First-principles data

* thulium chromite (space group Pnma): PBEsol+DMFT at 600 K (remark: 4f levels left out) magnetic-ion contribution to the states at the poorer edge of that gap 82 %
* Sr2C2S (space group P4/nmm): r2SCAN D_calc 3.39 g/cc, E_compound − E_competing phases 16 meV per atom, E_coh 5.41 eV per atom
* TaMoCl7 (space group P42/mmc): r2SCAN+rVV10 V/N 26.0 Å^3/atom
* Cu3BrCl2 (space group Imm2), no spin: r2SCAN+rVV10 bulk elastic modulus 58 GPa
* Rb3Co4O8 (space group P-4): r2SCAN+U ΔEf -1.29 eV per atom
* MnP-type FeS (space group Pnma): r2SCAN+rVV10 frozen-geometry energy gain of ferromagnetic over antiparallel order -238.1 meV per magnetic atom, shift in FM stabilisation energy relative to antiparallel order for each 1% of volume expansion 9.61 meV per magnetic atom, ratio of local moment magnitudes in the ferromagnetic state to those in the antiferromagnetic state 1.07, proportion of the energy gain from antiparallel spin ordering removed by expanding the cell volume by 1% 4.0 %, AFM stabilization energy relative to FM order at identical geometry 238 meV per magnetic atom
* ZrNiBC (space group P4/nmm): r2SCAN D_calc 6.73 g/cc, E_compound − E_competing phases -14 meV per atom, E_coh 6.74 eV per atom, N(EF) 0.47 per eV per atom
* CuPt3O6 (space group Cmmm): HSE06+D3 calculated smallest direct band-gap energy Eg,dir 0.20 eV, D_calc 11.45 g/cc
* titanium orthosilicate (space group I-4): r2SCAN V/N 19.9 Å^3/atom
* RbSc(SO4)2 (space group R-3): r2SCAN V/N 14.7 Å^3/atom
* Mn2Sb3O10 (space group C2/m): HSE06 calculated smallest direct band-gap energy Eg,dir 0.80 eV
* Cs3PtI (space group R3c): r2SCAN+rVV10 ΔEf -0.69 eV per atom
* CsLiNb2O6 (space group P-3): r2SCAN V/N 17.0 Å^3/atom
* BaBiTa2N5 (space group Amm2): r2SCAN net spin moment 0.00 μB/atom
* TaVRu2 (space group Fm-3m): PBE ΔEf -0.24 eV per atom
* HgCdSe2 (space group I-42d), no spin: r2SCAN+rVV10 calculated electronic band gap 0.64 eV
* LiNi2F5 (space group P-1): PBE V/N 10.9 Å^3/atom
* LiCuVO4 (space group Imma): HSE06 calculated smallest direct band-gap energy Eg,dir 3.51 eV [measured: optical gap = 2.15 eV (single crystal, along b, ellipsometry on cooling)]
* Fe3Ge (space group Pm-3m): PBE ΔEf -0.09 eV per atom
* SrLu2O2F4 (space group P-3m1): r2SCAN+rVV10 V/N 13.3 Å^3/atom
* Ca2La2N3I (space group R-3m): HSE06 V/N 20.5 Å^3/atom
* Cl2·H2O (space group P21): r2SCAN D_calc 1.65 g/cc, E_compound − E_competing phases 26 meV per atom, E_coh 2.67 eV per atom
* ZrCoAs (space group Pnma): LDA net spin moment 0.00 μB/atom
* CoZnGa2 (space group P21/c): PBE net spin moment 0.00 μB/atom
* OsRhSb5Se (space group P1): HSE06 calculated electronic band gap 0.27 eV
* Si3B4O12 (space group R3): PBE V/N 27.2 Å^3/atom
* V4Os3Si (space group Im-3m): r2SCAN bulk elastic modulus 240 GPa
* Tb2AuGe6 (space group Cm): r2SCAN (remark: 4f moments left out) net spin moment 0.00 μB/atom
* ZnNi2O4 (space group Fd-3m): r2SCAN ΔEf -1.26 eV per atom
* ZrTiSi (space group P4/nmm): r2SCAN (remark: the magnetic order is undecided) net spin moment 0.25 μB/atom
* BaCr2O4 (space group P21/m), double counting: following, kelvin: 600: PBEsol+DMFT at 600 K magnetic-ion PDOS normalized to the total DOS at the poorer DMFT gap edge (0 when the gap is absent or determined by a wide band) 80 %
* SrAu5 (space group P6/mmm): r2SCAN D_calc 13.92 g/cc, E_compound − E_competing phases -36 meV per atom, E_coh 3.64 eV per atom, N(EF) 0.34 per eV per atom